{"compound": "NiPdSnTi", "space_group": "F-43m", "method": "OFR2", "volume [Å³/atom]": 15.1}
{"compound": "Ca3S2Se", "space_group": "P-3m1", "method": "PET-OMat-S (machine-learned potential)", "volume [Å³/atom]": 24.4}
{"compound": "CuIrSrZn", "space_group": "R3m", "system": "-1% uniaxial strain along [1-100]", "method": "DFT-PBEsol", "volume [Å³/atom]": 20.7}
{"compound": "K2O4S", "space_group": "I4/mmm", "method": "DFT-PBEsol", "volume [Å³/atom]": 12.6, "experiment": "K2O4S (Pnma): volume 15.17 Å³/atom (15 K, diffraction)"}
{"compound": "B2BaIrRh", "space_group": "F222", "method": "vdW-DF-cx", "volume [Å³/atom]": 17.1}
{"compound": "Al2N5Sc3", "space_group": "R-3m", "system": "+2% biaxial strain in the (0001) plane", "method": "r²SCAN-L", "volume [Å³/atom]": 10.4}
{"compound": "Mg2NbPd3", "space_group": "P4/mmm", "method": "DFT-PBEsol", "volume [Å³/atom]": 15.5}
{"compound": "Ge4ScY3", "space_group": "Cm", "method": "AM05", "volume [Å³/atom]": 21.3}
{"compound": "AlAs2Ga", "space_group": "P3m1", "system": "+0.5% biaxial strain in the (0001) plane", "method": "SCAN", "volume [Å³/atom]": 23.0}
{"compound": "O4SiSn", "space_group": "P2/c", "method": "r²SCAN+rVV10", "volume [Å³/atom]": 9.6}
{"compound": "Cs3AuBr2", "space_group": "I4/mmm", "method": "PBEsol+D3", "volume [Å³/atom]": 43.2}
{"compound": "CdHgSe2Te4Zn4", "space_group": "P2", "method": "DFT-r2SCAN", "volume [Å³/atom]": 25.9}
{"compound": "C4Cr2SiTi", "space_group": "P3m1", "method": "WC", "volume [Å³/atom]": 10.8}
{"compound": "Br4S4TiZr", "space_group": "C2", "method": "BEEF-vdW", "volume [Å³/atom]": 27.8}
{"compound": "ScSbSe", "space_group": "I4/mmm", "method": "DFT-r2SCAN", "volume [Å³/atom]": 23.1}
{"compound": "AlB2", "space_group": "P6/mmm", "method": "PET-MAD-S 1.6 (machine-learned potential)", "volume [Å³/atom]": 8.4}
{"compound": "CdCu2S2Se2Sn", "space_group": "C2", "method": "DFT-r2SCAN", "volume [Å³/atom]": 22.8}
{"compound": "CaF6Zr", "space_group": "Cmme", "method": "DFT-PBEsol", "volume [Å³/atom]": 12.7}
{"compound": "C3H12GaN", "space_group": "R3m", "method": "r²SCAN+D3(BJ)", "volume [Å³/atom]": 9.2, "experiment": "volume 9.78 Å³/atom (150 K, diffraction)"}
{"compound": "CoFeNiPt", "space_group": "Pmmm", "method": "DFT-r2SCAN", "volume [Å³/atom]": 12.3}
{"compound": "C3NbTiW", "space_group": "P3m1", "method": "WC", "volume [Å³/atom]": 10.5}
{"compound": "Ga3PAs2", "space_group": "I-4m2", "system": "+2.4% biaxial strain in the (001) plane", "method": "DFT-PBEsol", "volume [Å³/atom]": 22.3}
{"compound": "Al3As5B2", "space_group": "Imm2", "method": "r²SCAN+rVV10", "volume [Å³/atom]": 18.8}
{"compound": "wurtzite TeZn", "system": "+1.5% uniaxial strain along [11-20]", "method": "DFT-PBEsol", "volume [Å³/atom]": 28.1, "experiment": "unstrained TeZn (P63mc): volume 27.59 Å³/atom (diffraction)"}
{"compound": "BeS2Zn", "space_group": "R3m", "system": "-0.8% biaxial strain in the (0001) plane", "method": "r²SCAN-L", "volume [Å³/atom]": 16.8}
{"compound": "AgCl4Cu3", "space_group": "I-42m", "system": "+0.8% biaxial strain in the (001) plane", "method": "DFT (LDA)", "volume [Å³/atom]": 19.5}
{"compound": "Hf8Rh2AgAu", "space_group": "I4/mmm", "method": "HSEsol", "volume [Å³/atom]": 19.2}
{"compound": "Cd5MgS2Te4", "space_group": "P3m1", "method": "PET-MAD-S 1.6 (machine-learned potential)", "volume [Å³/atom]": 31.4}
{"compound": "LaPt2Si2Zn", "space_group": "P-3m1", "method": "MACE-MPA-0 (machine-learned potential)", "volume [Å³/atom]": 18.3}
{"compound": "Al3GaN3P", "space_group": "Amm2", "system": "at 3 GPa", "method": "DFT-HSE06", "volume [Å³/atom]": 12.5}
{"compound": "Ag3Al", "space_group": "R-3m", "method": "DFT-HSE06", "volume [Å³/atom]": 17.2}
{"compound": "CGe2Si4Sn", "space_group": "Cm", "method": "GFN1-xTB (tight binding)", "volume [Å³/atom]": 21.0}